DFT results

## Rb2SrHfO4 (Pc)
DFT (r2SCAN) results
calculated density: 4.59 g/cm3
energy above the convex hull of competing phases: 66 meV/atom
cohesive energy per atom: 5.33 eV atom⁻¹

## Ba3Ca2Ge3 (I-42m)
DFT (r2SCAN) results
calculated density: 4.37 g/cm3
energy above the convex hull of competing phases: 99 meV/atom
cohesive energy per atom: 3.36 eV atom⁻¹
D(E_F): 0.31 per eV per atom

## SrCaSi (Pnma)
r²SCAN+rVV10 results
electron density-of-states effective mass: 0.38 m0
smallest principal value of the conduction-band effective mass tensor: 0.12 m0
electron effective mass in the heaviest direction: 0.79 m0
energy separation to the next conduction band at the CBM: 0.82 eV
hole density-of-states effective mass: 1.91 m0
lowest hole effective mass in any crystal direction: 0.43 m0

## LiCaSb (P4/nmm)
r²SCAN+rVV10 results
calculated density: 3.78 g/cm3
cohesive energy per atom: 3.30 eV atom⁻¹

## NaMgHg2 (P4/mmm)
DFT (r2SCAN) results
formation energy per atom: -0.23 eV atom⁻¹

## Cs2RbKBr4 (R-3m)
r²SCAN+rVV10 results
average volume per atom: 42.0 Å³/atom

## CaNiAsH2 (P-6m2)
DFT (r2SCAN) results
magnetic moment per atom: 0.00 μB per atom

## rutile-type RhO2, wavelength: 633, thickness: 200
PBEsol, from the optical spectrum results
conduction-electron plasma energy: 3.73 eV

## H3IO3·H2O (P21)
r²SCAN+D4 results
calculated density: 2.73 g/cm3
energy above the convex hull of competing phases: 75 meV/atom

## CaHfBr6 (R-3)
r²SCAN+rVV10 results
magnetic moment per atom: 0.00 μB per atom

## ordered Mg0.5Zn0.5 (Pmma)
DFT (r2SCAN) results
formation energy per atom: -0.08 eV atom⁻¹
measured: MgZn (phase not stated): formation enthalpy = -17.6 kJ/mol

## Zr2NBr2 (P-3m1)
rev-vdW-DF2 results
average volume per atom: 19.6 Å³/atom

## rhombohedral KNbO3 (R3m)
HSE06, on the structure from r²SCAN, of the electrons alone, at long wavelengths results
refractive index n (HSE06): 2.127
HSE06 birefringence: 0.093
measured: KNbO3 (Amm2): refractive index = 2.33 (at 633 nm); KNbO3 (orthorhombic, Amm2): size of the birefringence = 0.1789 (single crystal, at 532 nm)

## AlPO4 (Cmcm)
DFT (r2SCAN) results
calculated density: 3.50 g/cm3
energy above the convex hull of competing phases: 55 meV/atom
cohesive energy per atom: 5.86 eV atom⁻¹
measured: AlPO4 (berlinite, P3121): density = 2.618 g/cm³ (calculated from X-ray cell)

## cubic double perovskite Ba2YNbO6
DFT (r2SCAN) results
maximum zone-center phonon frequency without the nonanalytic correction: 808 cm⁻¹
measured: highest zone-centre phonon = 806 cm⁻¹ (powder, Raman)

## NaAcBi2Te (P4/nmm)
r²SCAN, for the best-conducting or the mean polarisation results
lowest plasmon excitation energy (polarization-averaged or polarized along the best-conducting direction): 13.93 eV

## Y2Pt (Pnma)
DFT (LDA) results
average volume per atom: 23.5 Å³/atom

## Li2CN2 (I4/mmm)
hybrid DFT (HSE06) results
calculated band-gap energy: 4.87 eV

## YRhGeH2 (P63/mmc)
DFT (r2SCAN) results
calculated density: 6.94 g/cm3
energy above the convex hull of competing phases: 35 meV/atom
cohesive energy per atom: 4.36 eV atom⁻¹
D(E_F): 0.48 per eV per atom

## Yb2Tl (Pnma)
DFT-PBEsol results
PBEsol orientation-averaged coefficient of linear thermal expansion α at 300 K in the full quasiharmonic approximation: 20.5 10⁻⁶/K
PBEsol thermal expansion mode cancellation ratio −α_neg/α_pos at 300 K: 0.0 %
adiabatic dT/dP at T = 300 K (DFT-PBEsol): 10.8 K/GPa

## Cs2KYF6 (Fm-3m)
r²SCAN+rVV10 results
formation energy per atom: -3.64 eV atom⁻¹

## MgPtSe (F-43m)
DFT (r2SCAN) results
formation energy per atom: -0.62 eV atom⁻¹

## Zr2I3Br (Pmn21)
r²SCAN+rVV10 results
remark: or more
electron effective mass in the heaviest direction: 50 m0

## Na3ScCl6 (R-3)
DFT (r2SCAN) results
average volume per atom: 25.4 Å³/atom